DFT results

InAuCu (Imma, orthorhombic) by r2SCAN → volume 19.1 Å³ per atom
RbCaH3 (Pm-3m) by vdW-DF → volume 19.3 Å³ per atom [experimental value: volume 18.80 Å³/atom (diffraction)]
orthorhombic inverse perovskite Sr3SiO by SevenNet-0 (machine-learned potential) → volume 26.2 Å³ per atom [experimental value: volume 25.54 Å³/atom (diffraction)]
Cu3Ti3Ta (P6mm, hexagonal) by PBEsol → volume 14.4 Å³ per atom